Calculated properties

YScSi2O7 [C2] by hybrid DFT (HSE06) → computed band gap 6.61 eV
AuCu5Br6 [P3m1] by DFT-PBE → computed band gap 0.17 eV
rhombohedral lithium hexafluoroarsenate(V) [R3̄, #148] by HSE06@PBE → computed band gap 7.81 eV
InGaN2 [P3m1] by hybrid DFT (HSE06) → computed band gap 1.27 eV; vs experiment: In0.5Ga0.5N (alloy, wurtzite, P63mc): band gap = 1.75 eV (film, 295 K, optical absorption)
anatase-type tin(IV) oxide, at 9 GPa by GW (G₀W₀@PBE) → computed band gap 3.78 eV; vs experiment: SnO2 (P42/mnm): band gap = 3.5 eV (n-type electrode)
rhombohedral Hf₂V₂N₃ [R3m, #160] by DFT-PBEsol → computed band gap 0.00 eV
orthorhombic ordered Hf₀.₇₅Zr₀.₂₅O₂ [Pmm2, #25], +1.6% (100) biaxial strain by HSE06@PBE → computed band gap 6.31 eV
hexagonal TaAsCl [P6̄m2, #187] by DFT (LDA) → computed band gap 0.00 eV
Heusler Co₂MnSi [Fm3̄m, #225], under +6.75% shear between [110] and [001] by AM05 → computed band gap 0.00 eV; vs experiment: unstrained Co2MnSi (full-Heusler, Fm-3m): band gap = 0 eV (metallic, no gap)
SrPd2As2 [P4/nmm] by DFT-PBEsol → computed band gap 0.00 eV; vs experiment: SrPd2As2 (ThCr2Si2 type, collapsed tetragonal, I4/mmm): band gap = 0 eV (a metal, no gap)
indium monoantimonide by DFT (r2SCAN) (remark: doubtful: so small a gap may close between the k-points) → computed band gap 0.07 eV; vs experiment: band gap = 0.18 eV (cubic, 300 K)
tetragonal AuBi [P4/mmm, #123] by r2SCAN+rVV10 → computed band gap 0.00 eV
rhombohedral Sc₃GaO₆ [R3, #146], constrained to the In₃GaO₆ lattice by DFT-PBEsol → computed band gap 3.96 eV
orthorhombic ordered Sn₀.₃₇₅Ge₀.₃₇₅Si₀.₂₅ [Pmm2, #25], +2% axial strain in the [010] direction by DFT-PBE → computed band gap 0.00 eV
Hf2Ta3C5 [R-3m], +1% uniaxial strain along [1-100], other dimensions held by RPBE → computed band gap 0.00 eV
trigonal InGa₅P₃As₃ [P3m1, #156], at 3 GPa by HSE06@PBE → computed band gap 1.51 eV
trigonal MoVC₂ [P3̄m1, #164] by PBE+SOC → computed band gap 0.00 eV
ilmenite-type zinc tin trioxide by HSE06@PBE → computed band gap 3.26 eV; vs experiment: band gap = 3.7 eV (powder, optical absorption)
rhombohedral diindium trioxide [R3̄, #148] by HSE06@PBE → computed band gap 2.63 eV; vs experiment: In2O3 (Ia-3): optical gap = 3.7 eV
ramsdellite manganese(IV) oxide [Pnma, #62], -1.5% (001) biaxial strain by DFT-PBE → computed band gap 0.77 eV; vs experiment: unstrained MnO2 (β, P42/mnm): band gap = 0.26 eV
monoclinic GaAl₂AsSb₂ [Cm, #8] by r2SCAN+SOC → computed band gap 0.97 eV
tetragonal BaCaTi₂O₆ [P4mm, #99] by hybrid DFT (HSE06) → computed band gap 3.54 eV
Hf2TiO6 [Immm], at 2 GPa by r2SCAN0 → computed band gap 4.33 eV
trigonal NbWS₃Te [P3m1, #156], +3% (0001) biaxial strain by DFT-PBE → computed band gap 0.00 eV
orthorhombic CsPbSnCl₅ [Fmmm, #69] by PBE0 → computed band gap 4.76 eV
CdI2-type hafnium(IV) sulfide, -3% (0001) biaxial strain by GW (G₀W₀@PBE) → computed band gap 1.42 eV; vs experiment: unstrained HfS2 (CdI2-type layered hexagonal, P-3m1): band gap = 2.01 eV (single crystal, 300 K, optical absorption)
Ga3Ge2 [P4/mbm], on the lattice of Hf3Ge2 by MS2 → computed band gap 0.00 eV
Pb2ZnS2Se [I-4m2] by hybrid DFT (HSE06) → computed band gap 0.50 eV
tetragonal Ca₂TiRuO₆ [P4/mmm, #123] by r2SCAN+rVV10 → computed band gap 0.00 eV
Pt3CoGeSi3 [Pm] by DFT-PBEsol → computed band gap 0.00 eV
trigonal ordered Sn₀.₂₅Ge₀.₇₅ [P3m1, #156], +1.5% (112̄0) biaxial strain, out-of-plane dimension fixed by vdW-DF-cx → computed band gap 0.00 eV
2H-YCuO₂, at 9 GPa by GW (G₀W₀@PBE) → computed band gap 3.73 eV; vs experiment: YCuO2 (phase not stated) at ambient pressure: optical gap = 3.5 eV